CuPt-ordered Ga2AsSb (space group R3m), Ge substituting for As, 1 in 7 by GGA-PBEsol -> energy of substitution 0.69 eV
MnPS3 (space group C2/m), H_i^0 center, 30 atoms per supercell by HSE -> calculated width of the largest electronic gap close to EF 2.009 eV, calculated highest occupied to lowest unoccupied eigenvalue gap 0.000 eV; vs measured: undoped MnPS3 (C2/m): band gap 3.0 eV
TaNbO5 (space group Pm), neutral O vacancy (site 5 of 5), 28-atom cell, from the pure elements by GGA-PBEsol -> E_form 5.98 eV
AlGa4AsP3Sb (space group Cm) by GFN1-xTB (tight binding) -> enthalpy of mixing ΔH_mix from the Cm end members Ga4AlAs4Sb and Ga4AlP4Sb -15.14 meV atom⁻¹
AlB3N4, isolated sheet by HSE -> IP 6.32 eV
TeSe5 (space group P1), neutral Se vacancy (site 2 of 5), 30-atom cell, Se-rich by DFT-LDA (remark: doubtful: it includes the strain energy of another functional's geometry) -> E_form 1.37 eV
alpha-Ta, Au_Ta center, site fraction 1/32 by GGA-PBEsol -> density of states N(E) averaged over approximately EF ± 0.4 eV 1.132 states/eV per atom
GeSi9 (space group I-4), Bi_Ge center, site fraction 1/4 by GGA-PBE -> calculated width of the largest electronic gap close to EF 0.461 eV, calculated highest occupied to lowest unoccupied eigenvalue gap 0.000 eV
Hf5TiMo2N4 (space group C2) by PET-OMAD-S (machine-learned potential) -> ΔEf -1.15 eV atom⁻¹
Pd2CoMn (space group Pmmm), (110) slab, thickness t = 6.7 Å by GGA-PBE -> work function φ 4.67 eV
Al3GaB2P6 (space group Pm) by PW91 (remark: doubtful: it includes the strain energy of another functional's geometry) -> ΔEf -0.34 eV atom⁻¹
GaInPSb (space group R3m), (11-20) slab, thickness t = 8.6 Å by GGA-PBE -> electron affinity (EA) 3.95 eV
Hf2CN (space group R-3m) by DFT-LDA -> volume 11.5 A^3/atom
MoTaSe4 (space group P-6m2) by GGA-PBE -> density of states N(E) averaged over approximately EF ± 0.4 eV 0.364 states/eV per atom
Lu2GeSiO7 (space group Cm) by WC (remark: doubtful: it includes the strain energy of another functional's geometry) -> ΔEf -3.00 eV atom⁻¹
RuCuAl2 (space group P4/mmm), Si substituting for Al, 1 in 16 by r²SCAN -> energy of substitution 0.72 eV
SnNiTi2 (space group Ama2), (100) slab, thickness t = 9.1 Å by PW91 (remark: doubtful: it includes the strain energy of another functional's geometry) -> surface energy γ 1.33 J/m^2
CuCoAl2 (space group P4/mmm), neutral Co-on-Al antisite, 32-atom cell by optB88-vdW -> density of states N(E) averaged over approximately EF ± 0.4 eV 0.487 states/eV per atom, spin polarization around the Fermi energy -6.67 %, total magnetic moment per cell 3.653 μB, max. atomic spin moment ms 1.009 μB
AuCoC2Se2 (space group Pc), (010) slab, thickness t = 5.6 Å by r2SCAN+rVV10 -> electron affinity (EA) 4.47 eV
fcc Cu, (311) slab, thickness t = 7.5 Å by GGA-PBEsol -> surface energy γ 1.95 J/m^2; vs measured: Cu (Fm-3m): mean surface energy 1.72 J/m² (at melting point)
In3ScO6 (space group R3), Zn_In center (site 3 of 3), site fraction 1/12 by GGA-PBE (remark: doubtful: it includes the strain energy of another functional's geometry) -> energy of substitution 2.08 eV
Al2Ru4NbTi (space group R-3m), Sn_Al center, site fraction 1/8 by DFT-LDA (remark: doubtful: it includes the strain energy of another functional's geometry) -> energy of substitution 0.73 eV
BN, isolated sheet by GGA-PBEsol -> IP 5.99 eV
orthorhombic NiSi (space group Pnma), (100) slab, thickness t = 10.4 Å by GGA-PBE -> work function φ 4.83 eV; vs measured: NiSi (Pnma): work function 4.7 eV